Computed values

LiSbS (P2_1/m) was studied in DFT-LDA, where its lowest optical phonon frequency at Γ (imaginary shown as negative) equals 36.18 cm-1.
Within r²SCAN, TaNb2W4Ti (R-3m) is found to have a volume per atom of 17 Å³/atom.
BaAgBi (P63/mmc) (-3% biaxial strain in the (11-20) plane) was studied in GGA-PBEsol, where its volume per atom equals 31 Å³/atom. When unstrained BaAgBi (P63/mmc) is measured, the volume is 32.39 Å³/atom (diffraction).
In3GaTe2S2 (F222) was studied in MACE-MPA-0 (machine-learned potential), where its heat of formation equals -0.3 eV/atom.